DFT results

InAlO3 in Pm-3m, cubic by r2SCAN+rVV10 => mean atomic volume 9.8 Å³/atom
Cu8O2SeS in F-43m, cubic by PBEsol => CBM effective mass 0.55 m_0
YPt2CdP in P4/nmm, tetragonal by PBEsol => heat of formation -0.65 eV atom⁻¹
Ga3P2As in P3m1, trigonal by PBEsol => softest optical mode frequency at q = 0 (negative if unstable) 60.22 cm^-1
titanium nitride in Fm-3m, cubic, in the HfN lattice by rSCAN => elastic constant C44 141.9 GPa, Poisson's ratio (Voigt–Reuss–Hill average) 0.143, polycrystalline longitudinal sound velocity 7.568 km/s, transverse acoustic velocity vT in polycrystalline form 4.883 km/s, elastic-constant Debye temperature TD 708.0 K; vs experimental value: unstrained TiN (B1, Fm-3m): Debye temperature = 636 K (calorimetric, computed per mole of metal atoms only, low-temperature specific heat); unstrained TiN (Fm-3m): Poisson's ratio = 0.25, longitudinal speed of sound = 9.4 km/s (Brillouin scattering), transverse speed of sound = 5.72 km/s (Brillouin scattering); unstrained TiN (cubic, Fm-3m): C44 = 163 GPa
YCr2SbO6 in C2/c by r²SCAN => magnetization M 0.00 Bohr magnetons per atom
GeSi2N4 in Pm, +1% biaxial strain in the (100) plane by PBEsol (remark: doubtful) => energy difference ΔE with respect to the unstrained lattice 2.511 meV/atom
Ge5C in I-4m2, tetragonal by GFN1-xTB (tight binding) => mean atomic volume 20.2 Å³/atom
lithium ditungstate in P-1, triclinic by r²SCAN => calculated band-gap energy 3.93 eV; vs experimental value: band gap = 4.03 eV (powder, UV-Vis diffuse reflectance)
BaSrPb2O6 in P4mm by r²SCAN => heat of formation -1.89 eV atom⁻¹
tungsten diselenide in R3m, rhombohedral, in the WS2 lattice by PBE0@PBE => calculated band-gap energy 1.67 eV; vs experimental value: unstrained WSe2 (2H, P63/mmc): band gap = 1.3 eV (time-resolved ARPES)
Ga4Al2SbAs5 in P3m1, trigonal by MACE-MPA-0 (machine-learned potential) => bulk elastic modulus 65 GPa
Au3In in Cmmm, orthorhombic by PBEsol (remark: doubtful) => electronic DOS in a window of about ±0.2 eV centered on the Fermi energy 0.247 states/eV per atom, Fermi-surface average of vF 12.16 10⁵ m/s, energy relative to the P-3m1 phase 51.08 meV/atom
C54 titanium disilicide, ε_[100] = -2.4%, uniaxial by LDA => unit-cell parameter a 4.621 Å, unit-cell parameter b 8.157 Å, c-axis lattice parameter 8.485 Å, crystal density 4.321 g/cm³, nearest-neighbor distance averaged over all atoms 2.503 Å, shortest Si–neighbor distance in the first coordination shell 2.497 Å; vs experimental value: TiSi2 (Fddd): a = 4.8, b = 8.268, c = 8.552 Å (diffraction, on the paper's own axes); unstrained TiSi2 (orthorhombic, Fddd): density = 4.15 g/cm³
ordered In0.5Ga0.5Se in P-6m2, hexagonal, in the InGaS2 lattice by PBE+D3(BJ) => elastic constant C33 97.21 GPa, elastic constant C44 17.79 GPa
ordered CdHf0.5Ti0.5O3 in R3, rhombohedral, (0001) biaxial strain, ε = +2% by rev-vdW-DF2 => calculated band-gap energy 2.27 eV